Computed values

* NiAs-type manganese monoxide (#194): r²SCAN+rVV10 bulk modulus 163 GPa; vs experiment: MnO (cubic, Fm-3m): bulk modulus = 154 GPa (polycrystal, 293 K)
* Hf₆Nb₂Mn₁₁ (#187): r²SCAN (remark: the magnetic order is undecided) largest atomic moment 3.11 μB, magnetisation 0.08 T, size of the spin polarisation at Fermi level 19 %
* Ba2MoO4 (I4/mmm): r²SCAN+rVV10 energy of formation -2.78 eV/atom
* LaCrCoSi2 (P4/nmm): PBEsol largest atomic moment 1.89 μB, magnetisation 0.00 T, size of the spin polarisation at Fermi level 0.00 %, lead of parallel spins over the best other order -103 meV per magnetic atom
* PdZrF₈ (#66): r²SCAN+rVV10 energy of formation -2.65 eV/atom
* K₂TiTaS₄ (#194), double counting: fixed, bands: pbesol, kelvin: 600: PBEsol+DMFT at 600 K with a fixed double counting, paramagnetic paramagnet's gap by DMFT 0.0 eV, mass enhancement by DMFT 1.50, electronic heat capacity coefficient γ by DMFT, per formula unit 12.5 mJ/(mol K²), paramagnet's largest lasting local moment along one axis by DMFT 0.40 μB, largest instantaneous local moment along one axis by DMFT 1.56 μB
* Ni₄Sb₃Te₂ (#194): r²SCAN net moment 0.00 μB/atom
* ZnHfMoO₆ (#2): r²SCAN energy above competing phases 34 meV/atom, cohesive energy 5.95 eV/atom
* CaMnFeThO₆ (#4): r²SCAN density 6.78 g/cm³, cohesive energy 6.14 eV/atom
* Al2GeSiTe6 (P1): r²SCAN+rVV10 calculated band gap 1.31 eV
* V₃NiSb₅ (#164): r²SCAN+rVV10 (remark: the magnetic order is undecided) net moment 0.21 μB/atom
* Rb₄Pd₂O(AsO₄)₂ (#84): HSE06 calculated least direct gap 3.05 eV, calculated band gap with spin-orbit coupling 3.02 eV
* InCrO₃ (#161): r²SCAN volume 11.0 Å³/atom
* Mo₄Si (#49): r²SCAN net moment 0.00 μB/atom
* CsKAg₄Te₂Se (#12): r²SCAN+rVV10 energy of formation -0.57 eV/atom
* Cu3ScO3 (P2/c): r²SCAN volume 12.1 Å³/atom
* TiMo₃N₄ (#164): r²SCAN volume 9.9 Å³/atom
* 1T-manganese ditelluride: HSE06+D3 calculated band gap 0.00 eV
* Be3Sc2Hf3O12 (Ia-3d): r²SCAN density 7.14 g/cm³, cohesive energy 7.07 eV/atom
* La₃Sn (#194): r²SCAN volume 32.3 Å³/atom; vs experiment: La3Sn (Pm-3m): volume = 33.65 Å³/atom (diffraction)
* Mo₃N₄ (#164): r²SCAN net moment 0.00 μB/atom
* V₂O₅ (vanadium(V) oxide) (#62), element: Li: r²SCANh mean binding energy of Li in the voids 3.66 eV, mean voltage on filling with Li 3.66 V, swelling on filling with Li 2.2 %, Li atoms taken up per formula unit 1, calculated band gap once filled with Li 1.75 eV
* BaTa₃Zn₅ (#164): r²SCAN (remark: the magnetic order is undecided) largest atomic moment 0.09 μB, magnetisation 0.02 T, size of the spin polarisation at Fermi level 1 %
* CoPd₂H₂ (#166): r²SCAN volume 9.2 Å³/atom